Computed values

orthorhombic Ti3Sn
functional: PBE
modulus of rigidity: 52 GPa
elastic modulus: 135 GPa

elpasolite Cs2NaScF6, no spin
functional: r²SCAN
bulk elastic modulus: 41 GPa

Zn2Sc2(CN2)5 (space group C2/m)
functional: r2SCAN+D4
density: 3.07 g/cm³
energy relative to competing phases: 49 meV atom⁻¹

Al3BC3 (space group P6_3/mmc)
functional: r²SCAN
bulk elastic modulus: 159 GPa
measured: Al3BC3 (phase not stated): bulk modulus = 123 GPa (ceramic)

Na3Mn2O5 (space group P-1)
functional: r2SCAN+U
density: 4.02 g/cm³
energy relative to competing phases: 31 meV atom⁻¹

Cs2Te (space group Fm-3m)
functional: PBE
formation energy: -1.0 eV atom⁻¹
measured: Cs2Te (Pnma): formation enthalpy = -363 kJ/mol (at 298.15 K, by solution calorimetry)

Na3Fe4O8 (space group C2)
functional: r²SCAN
calculated E_g: 0.1 eV

EuIrSn2 (space group Cmcm)
functional: LDA
formation energy: -0.7 eV atom⁻¹

NaSr2Ni2N3 (space group I4/mmm)
functional: r²SCAN
formation energy: -0.4 eV atom⁻¹

MnPdF6 (space group P-31c)
functional: r2SCAN+U
maximum local magnetic moment: 4.02 μ_B
magnetization: 0.00 T
magnetic energy difference ΔE = E_other − E_FM (lowest-energy other order): -23 meV per magnetic atom

GdMn2 (space group Cmcm)
functional: r²SCAN
modulus of rigidity: 31 GPa
elastic modulus: 76 GPa

NaGdO2 (space group I41/amd)
functional: r²SCAN
density: 6.22 g/cm³
energy relative to competing phases: -117 meV atom⁻¹
E_coh: 5.65 eV atom⁻¹

AgCd (space group R-3)
functional: r²SCAN
formation energy: 0.0 eV atom⁻¹
measured: AgCd (Pm-3m): formation enthalpy = -18 kJ/mol

FeCoSi2 (space group P2_1)
functional: r²SCAN
magnetization M: 0.3 μ_B/atom

SrPa2O6 (space group Cmmm)
functional: r²SCAN
calculated smallest direct gap: 2.70 eV

ThO(CN2) (space group C2/m)
functional: r²SCAN
formation energy: -1.7 eV atom⁻¹

Lu3InSe6 (space group P21/m)
functional: r2SCAN+rVV10
density: 7.62 g/cm³
E_coh: 4.95 eV atom⁻¹

SrCoO2 (space group P3_121)
functional: r2SCAN+U
formation energy: -2.1 eV atom⁻¹

FeSbO3 (space group Pcca)
functional: r2SCAN+rVV10
volume: 14 Å3/atom

IrF6 (space group R-3)
functional: HSE06
volume: 19 Å3/atom
measured: IrF6 (Pnma): volume = 14.22 Å³/atom (diffraction)

Zn2NCl (space group Pna21)
functional: PBE
volume: 18 Å3/atom

NbBr5 (space group C2/m)
functional: r2SCAN+rVV10
volume: 31 Å3/atom
measured: NbBr5 (P-1): volume = 30.28 Å³/atom (215 K, diffraction)

DyPdGe2 (space group Immm)
functional: PBE
formation energy: -0.8 eV atom⁻¹

CoReO4Br (space group P63mc)
functional: r²SCAN
calculated E_g: 1.4 eV